orthorhombic hafnium oxide (HfO$_2$) in Pbca by r2SCAN meta-GGA → atomic volume 11.6 Å3/atom; vs expt.: volume 11.04 Å³/atom (diffraction)
CaIn4Pb5 in Cmmm by r2SCAN meta-GGA → atomic volume 28.9 Å3/atom
rhombohedral CaScAsSe in R3m by r2SCAN meta-GGA → atomic volume 23.4 Å3/atom
monoclinic CoPt$_3$O$_6$ in P2$_1$/m by r2SCAN meta-GGA → atomic volume 11.6 Å3/atom
orthorhombic Mg$_4$NiGe in Cmce by r2SCAN meta-GGA → atomic volume 18.9 Å3/atom
monoclinic BiAsO$_3$ in Pc by r²SCAN+D4 → atomic volume 15.5 Å3/atom
trigonal LiCa$_3$Mg$_5$P$_5$S in P3m1 by HSEsol → atomic volume 20.7 Å3/atom
orthorhombic CsCl$_3$ in Pnma by HSE06+D3 → atomic volume 33.0 Å3/atom
orthorhombic gallium(II) sulfide (GaS) in Pnma by r2SCAN meta-GGA → atomic volume 22.6 Å3/atom; vs expt.: GaS (P63/mmc): volume 21.57 Å³/atom (diffraction)
Cu3Ga2VO6 in Cmcm by r²SCAN+U → atomic volume 11.1 Å3/atom
cubic Ba$_3$LaTi$_4$O$_{12}$ in Im$\bar{3}$m by r²SCAN+U → atomic volume 12.6 Å3/atom
OsGe2 in C2/m by r2SCAN meta-GGA → atomic volume 15.7 Å3/atom
cubic KAu$_2$ in Fd$\bar{3}$m by DFT (PBEsol) → atomic volume 21.8 Å3/atom; vs expt.: KAu2 (P63/mmc): volume 22.34 Å³/atom (diffraction)
LiBe2BO4 in I-42m by r2SCAN meta-GGA → atomic volume 6.9 Å3/atom
Pr3YN4 in I-43m by r2SCAN meta-GGA → atomic volume 17.0 Å3/atom
WMoO6 in P-1 by r²SCAN+U → atomic volume 13.3 Å3/atom
cubic ZnBe$_{26}$O$_{27}$ in F$\bar{4}$3m by r2SCAN meta-GGA → atomic volume 7.0 Å3/atom
orthorhombic CsCuAuNbTe$_4$ in Pna2$_1$ by r²SCAN+rVV10 → atomic volume 32.7 Å3/atom
cubic Ta$_4$V$_2$C in Fd$\bar{3}$m by r2SCAN meta-GGA → atomic volume 14.9 Å3/atom
tetragonal Ho$_8$Th in I4/mmm by r2SCAN meta-GGA → atomic volume 31.4 Å3/atom
rhombohedral Li$_5$SrMgBi$_2$Sb in R3m by HSE06+D3 → atomic volume 21.1 Å3/atom
MgZnAl2Sb2Te2 in P3m1 by r2SCAN meta-GGA → atomic volume 28.9 Å3/atom
monoclinic Na$_2$BaMo$_2$O$_8$ in C2/c by r2SCAN meta-GGA → atomic volume 19.1 Å3/atom
rhombohedral ScAl(BO$_3$)$_2$ in R$\bar{3}$, treated as non-magnetic by r²SCAN+U → atomic volume 8.9 Å3/atom
orthorhombic Zr$_4$Mo$_3$Re$_3$Tc$_2$ in Amm2 by r2SCAN meta-GGA → atomic volume 17.6 Å3/atom
half-Heusler LiMgP in F$\bar{4}$3m by r2SCAN meta-GGA → atomic volume 17.9 Å3/atom
rhombohedral GaSbSe$_3$ in R3m by r²SCAN+rVV10 → atomic volume 26.4 Å3/atom
tetragonal RuAl$_3$ in I4/mmm by r2SCAN meta-GGA → atomic volume 14.2 Å3/atom
orthorhombic Pd$_2$Se$_2$S in Pmmn by r²SCAN+rVV10 → atomic volume 22.2 Å3/atom
orthorhombic mercuric chloride (HgCl$_2$) in Cmce by rev-vdW-DF2 → atomic volume 28.5 Å3/atom; vs expt.: HgCl2 (Pnma): volume 27.37 Å³/atom (diffraction)
cubic LiInSi in F$\bar{4}$3m by r2SCAN meta-GGA → atomic volume 20.2 Å3/atom
trigonal Pb$_2$GeTeSe$_2$ in P3m1 by r²SCAN+rVV10 → atomic volume 28.4 Å3/atom